Computed values

Task: estimate the PET-OMat-S (machine-learned potential) result for Sc8Si4Te3Se (R-3m, No. 166).
Answer: bulk modulus K 68 GPa

Task: estimate the OFR2 result for Ga substituting for Sn (site 1 of 2) in Sn2GeSi11 (Cm) (1 in 6) (remark: doubtful: it includes the strain energy of another functional's geometry).
Answer: substitution energy E_sub -0.41 eV

Q: What does PBEsol give for a P dopant on a Si site (site 8 of 13) in GeSi13 (Cm, No. 8) (P doping level: 7.69%)?
A: The calculated widest gap in the density of states around EF is 0.262 eV and the calculated electronic gap between occupied and empty levels is 0.000 eV.

Task: estimate the MACE-MPA-0 (machine-learned potential) result for Ag7PdAl (Imm2, No. 44).
Answer: bulk modulus K 86 GPa

Q: What does LDA give for a Sb dopant on a P site in CaFeIrP2 (I-4m2, No. 119) (1 in every 10 substituted)?
A: The electronic density of states near the Fermi level (within about 0.4 eV) is 0.472 states/eV per atom.

Q: What does r2SCAN give for Si4Ge3Sn (Cm, No. 8)?
A: The a-axis lattice constant is 6.923 Å, the b is 3.998 Å, the c-axis lattice parameter is 13.32 Å, the mass density is 4.106 g/cc, the ⟨dNN⟩ is 2.407 Å and the average distance from Ge to the nearest atom is 2.408 Å.

Task: estimate the HSE06 result for SrPt4B (P6/mmm).
Answer: electronic density of states near the Fermi level (within about 0.4 eV) 0.376 states/eV per atom

Task: estimate the HISS result for a (010) slab of NaO2Cl (C2/c, No. 15) (thickness t = 12.9 Å) (remark: doubtful: it includes the strain energy of another functional's geometry).
Answer: surface energy σ 0.18 J/m^2

Task: estimate the PET-OMat-S (machine-learned potential) result for HfZr3TiN5 (I4mm, No. 107).
Answer: elastic stiffness c44 105.9 GPa and Poisson's ratio νH in the Hill approximation 0.267

Q: What does LDA give for an I dopant on a Te site (3-fold site) in rhombohedral dibismuth tritelluride (1 in every 21 substituted) (remark: doubtful: it includes the strain energy of another functional's geometry)?
A: The substitution energy E_sub is -0.46 eV.

Q: What does r2SCAN+D3(BJ)-ATM give for a neutral In-on-Te antisite (site 1 of 3) in In3Ga2Te5 (C2/m) (30-atom cell, from the pure elements)?
A: The ΔEf is 0.66 eV.

Task: estimate the r2SCAN+D3(BJ) result for PbMnBr4 (P2/m, No. 10).
Answer: ΔHf -1.32 eV per atom

Q: What does HSE12s give for HfSn2Se6 (P-31m, No. 162)?
A: The calculated minimum direct energy gap is 1.294 eV.

Task: estimate the r2SCAN result for MgNi2H3 (Cmce, No. 64).
Answer: a-axis lattice constant 4.460 Å, b 8.756 Å, c-axis lattice parameter 4.638 Å, mass density 5.306 g/cc, ⟨dNN⟩ 1.756 Å and closest atom–atom distance 1.632 Å
Measurements on MgNi2H3 (Cmce) find a = 4.59, b = 8.794, c = 4.686 Å (on the paper's own axes).

Q: What does vdW-DF-cx give for a Si dopant on a Ga site (site 3 of 3) in Ga7AlAs8 (R3, No. 146) (1 in every 14 substituted) (remark: doubtful: the moment doesn't fit the electron count, so bands are partly filled on this k-mesh)?
A: The calculated electronic gap between occupied and empty levels is 0.000 eV.

Q: What does r2SCAN+SOC give for a (110) slab of Cs2TaBr6 (Fm-3m, No. 225) (thickness t = 11.3 Å) (remark: doubtful: it includes the strain energy of another functional's geometry)?
A: The surface energy σ is 0.11 J/m^2.

Q: What does PBEsol give for Hf2AlSi2 (Immm, No. 71)?
A: The electronic density of states near the Fermi level (within about 0.4 eV) is 0.415 states/eV per atom.

Q: What does PBEsol give for Ti2Ni9Zn (P4/mmm, No. 123) (remark: doubtful)?
A: The electronic density of states near the Fermi level (within about 0.4 eV) is 0.867 states/eV per atom.

Q: What does mBEEF give for a (101) slab of C11b Ti2Pd (thickness t = 11.8 Å)?
A: The electronic density of states near the Fermi level (within about 0.2 eV) is 0.933 states/eV per atom.

Task: estimate the PBEsol result for the (110) surface of MoRu3Al2 (P4/mmm) (4.2 Å film).
Answer: surface energy σ 2.67 J/m^2

Task: estimate the HSE06+D3 result for a N dopant on an O site (1-fold site) in SeO2 (selenious anhydride) (P2_12_12_1, No. 19) (1 in every 16 substituted).
Answer: calculated widest gap in the density of states around EF 2.291 eV, calculated electronic gap between occupied and empty levels 2.291 eV, net spin magnetic moment per cell 1 Bohr magnetons and highest spin moment of any atom 0.614 Bohr magnetons

Q: What does r2SCAN give for a (100) slab of ZrTiN (Pmn2_1, No. 31) (thickness t = 7.9 Å)?
A: The ⟨dNN⟩ is 2.061 Å, the slab thickness d between the centres of the outermost atoms is 6.339 Å and the closest atom–atom distance is 1.939 Å.

Task: estimate the r2SCAN result for a (110) slab of FePd2Zn (P4/mmm, No. 123) (thickness t = 7.8 Å) (remark: doubtful: it includes the strain energy of another functional's geometry).
Answer: surface energy σ 1.65 J/m^2

Task: estimate the r2SCAN result for the neutral Rh vacancy in CuRhSiS4 (Imma, No. 74) (56-atom simulation cell).
Answer: average displacement of first-nearest-neighbor atoms away from the defect site 0.051 Å and maximum host-atom displacement 0.088 Å

Q: What does vdW-DF-cx give for a (001) slab of Mn2Fe (C2/c, No. 15) (thickness t = 5.9 Å) (remark: doubtful)?
A: The electronic density of states near the Fermi level (within about 0.2 eV) is 1.796 states/eV per atom.

Task: estimate the PBEsol result for the (100) surface of PuOCl (P4/nmm) (7.9 Å film).
Answer: highest spin moment of any atom 4.296 Bohr magnetons

Task: estimate the r2SCAN result for Hf2PtNiSi2 (R3m, No. 160).
Answer: hole effective mass mh* harmonically averaged over directions 0.632 m0

Q: What does LDA (VWN) give for a N dopant on an O site in a sheet of SnO (tin(II) oxide) (N doping level: 25%)?
A: The electronic density of states near the Fermi level (within about 0.4 eV) is 0.439 states/eV per atom.

Task: estimate the HSE06 result for a (100) slab of Hf2Co2Zn (Immm, No. 71) (thickness t = 8.0 Å).
Answer: WF 4.30 eV

Q: What does HISS give for a (10-10) film of CaLa2Te3 (about 12 Å thick ({211} on the underlying cubic axes), with Y for the outermost La) (remark: doubtful: this k-mesh is coarse for a metal)?
A: The WF is 3.64 eV.

Q: What does PBEsol give for Pd3CuIn2 (P4/mmm, No. 123) (remark: without LO-TO splitting)?
A: The highest optical phonon frequency at Γ is 189 cm-1.

Task: estimate the EV93 result for RhCo (I4_1/amd, No. 141).
Answer: net magnetic moment μ 1.31 μB/atom